First-principles data

Ag3CuBr4 (R-3m) by GFN1-xTB (tight binding) => lowest optical phonon frequency at Γ (imaginary shown as negative) 36.84 cm⁻¹
KLaHfTiO6 (F-43m), under 3 GPa by r²SCAN (remark: doubtful) => hole effective mass (harmonic mean over directions) 1.296 m₀
hexagonal YAlO3 (P63/mmc), at 4 GPa by HSE06 => calculated band gap 5.50 eV
alpha-PbO2-type SnO2 (Pbcn) by r²SCAN => ε(0) 11.7; vs measured: SnO2 (P42/mnm): static permittivity 12.5
NiClI (R3m) by PBE+D3(BJ) => formation enthalpy -0.52 eV per atom
TaNi3Cu3Ga (Pmmm) by PBE => density of electronic states g(E) within roughly 0.2 eV on either side of the Fermi level 0.938 states/eV per atom
VGe2Sb (P3m1) by LDA (remark: doubtful: it includes the strain energy of another functional's geometry) => formation enthalpy 0.30 eV per atom
Cd2STe (P-4m2) by PBE => volume 30.6 Å3/atom
ordered WS0.75Se1.25 (Cm), ε_[010] = -1.5%, uniaxial by GFN1-xTB (tight binding) => ΔE vs. the undeformed cell 2.468 meV/atom, longitudinal stress in uniaxial tension (+) or compression (−) -2.982 GPa
ordered TiVSi1.5Ge0.5 (Pmm2) by PBEsol => longest Ti–neighbour distance in the first coordination sphere 2.922 Å
In5Al2PAs6 (Imm2), -1.5% biaxial strain in (001), no Poisson relaxation by PBE => electron effective mass 0.04 m₀
Ga2Al3N4As (Imm2) by LDA => formation enthalpy -1.06 eV per atom
Sc2BiFeO6 (R3) by PET-OMat-S (machine-learned potential) => lowest optical phonon frequency at Γ (imaginary shown as negative) 122.8 cm⁻¹
zinc-blende BP (F-43m) by PBE+D3(BJ) => calculated band gap 1.30 eV; vs measured: band gap 2.1 eV (indirect)
cubic BaTiO3, under 6 GPa by HSE06 => calculated band gap 3.24 eV; vs measured: BaTiO3 (Pm-3m) at ambient pressure: band gap 3.41 eV (thermal gap from high-temperature equilibrium conductivity (above 600 C), conductivity minimum vs PO2)
Hg2Sb2O5 (P-3m1) by rev-vdW-DF2 => formation enthalpy -0.71 eV per atom
MnRhNiGe (F-43m) by PBE => formation enthalpy -0.29 eV per atom
Co (Fm-3m) by PBE => density of electronic states g(E) within roughly 0.2 eV on either side of the Fermi level 1.135 states/eV per atom, Fermi-surface average of v_F 3.786 10⁵ m/s, degree of spin polarisation around E_F -74.36 %, maximum local spin moment 1.677 Bohr magnetons, Voigt–Reuss–Hill shear modulus 99.94 GPa, VRH-averaged elastic modulus E 260.9 GPa; vs measured: Young's modulus 199.7 GPa (β (fcc), 298 K); Co (cubic close-packed (fcc), nanocrystalline, Fm-3m): ordered moment 1.8 μB (film, 21.6 nm, for Co, 300 K, SQUID magnetometry); Co (hcp, P63/mmc): shear modulus 76.4 GPa
BaMgTi2O6 (Pmm2) by rSCAN (remark: doubtful) => electron effective mass 1.07 m₀
ordered AlAs0.5Sb0.5 (R3m) by SevenNet-l3i5 (machine-learned potential) => formation enthalpy -0.31 eV per atom
Zr2Si (R-3m) by r²SCAN+rVV10 => density of electronic states g(E) within roughly 0.2 eV on either side of the Fermi level 0.398 states/eV per atom, Fermi-surface average of v_F 2.964 10⁵ m/s
AlSiGeTaO8 (I-4m2), ε_biax = -0.5% in the (001) plane by r²SCAN => ΔE vs. the undeformed cell 0.845 meV/atom, average in-plane stress (tensile positive) -2.335 GPa
NaAgCl2 (P-3m1), ε_biax = -1.5% in the (0001) plane by PBE => electron effective mass 0.40 m₀
CuAu-ordered Ga0.5Al0.5N, ε_biax = -1% in the (001) plane by PBE => ΔE vs. the undeformed cell 1.923 meV/atom, average in-plane stress (tensile positive) -2.723 GPa